Calculated properties

Within r2SCAN meta-GGA, orthorhombic UO3 (Pnma, No. 62) (without spin polarization) is found to have a calculated bandgap energy of 2.00 eV. In the lab, UO3 (phase not stated) shows a band gap of 2.3 eV.
Within HSE06 hybrid DFT, blossite (V2Cu2O7) is found to have a calculated bandgap energy of 3.45 eV. When it is measured, the band gap is 2.13 eV (powder, diffuse reflectance).
trigonal TiLaSbO6 (P312, No. 149) was studied in HSE06 hybrid DFT, where its calculated bandgap energy equals 4.76 eV.
triclinic Be5Ge3Si2N10 (P1, No. 1) was studied in DFT (PBE), where its calculated bandgap energy equals 3.92 eV.
Within HSE06 hybrid DFT, tetragonal ZrCaLi2O4 (I-4m2, No. 119) is found to have a calculated bandgap energy of 5.08 eV.
Within PBE+D3, monoclinic P3N3Br10 (Cm, No. 8) is found to have a calculated bandgap energy of 2.10 eV.
tetragonal AlCoMnV (P4_2/mmc, No. 131) was studied in r2SCAN meta-GGA, where its calculated bandgap energy equals 0.00 eV.
Within HSE06 hybrid DFT, orthorhombic LiSi2N3 (Cmc2_1, No. 36) is found to have a calculated bandgap energy of 6.50 eV. As measured, it has an optical gap of 6.4 eV (the energy of exciton creation, at an unstated temperature, by diffuse reflectance).
Within r2SCAN meta-GGA, CsAgBr3 (I4/mmm) is found to have a calculated bandgap energy of 0.00 eV.
Within r2SCAN meta-GGA, CsRbAl2Ti2O8 (P-4) is found to have a calculated bandgap energy of 4.92 eV.
SrGa2Te4 (I422) was studied in HSE06 hybrid DFT, where its calculated bandgap energy equals 1.07 eV. In experiments on SrGa2Te4 (I4/mcm), the band gap is 0.93 eV (powder, 295 K, diffuse reflectance).
orthorhombic SnAlAgS4 (Imma, No. 74) was studied in r2SCAN meta-GGA, where its calculated bandgap energy equals 0.88 eV.
PbFCl-type SmOCl was studied in r²SCAN+rVV10 (remark: 4f levels left out), where its calculated bandgap energy equals 5.21 eV. As measured, SmOCl (P4/nmm) has an optical gap of 4.74 eV (tetragonal layered, DyOCl-type, powder, diffuse reflectance spectroscopy).
Within HSE06 hybrid DFT, tetragonal InBaNaSb2 (I-4m2, No. 119) is found to have a calculated bandgap energy of 0.00 eV.
monoclinic TaBi2O5Br (C2/m, No. 12) was studied in r²SCANh, where its calculated bandgap energy equals 2.82 eV.
Rb2Pd3Se4 (Fmmm) was studied in HSEsol, where its calculated bandgap energy equals 1.63 eV.